Lattice constant a: calculated and measured

MgPr2Ni2 (P4/mbm): calculated: PBE 7.523 Å | lab: 7.544 Å (X-ray diffraction)
Rb4Au7Sn2 (R-3m): calculated: PBE 6.956 Å; PBEsol 6.806 Å; r²SCAN 6.858 Å | lab: 6.801 Å (diffraction)
rock-salt ScP (Fm-3m): calculated: PBEsol 5.25 Å; PBE 5.315 Å; r²SCAN 5.324 Å | lab: 5.312 Å (X-ray diffraction)
EuTl3 (Pm-3m): calculated: PBEsol 4.759 Å | lab: 4.718 Å (diffraction)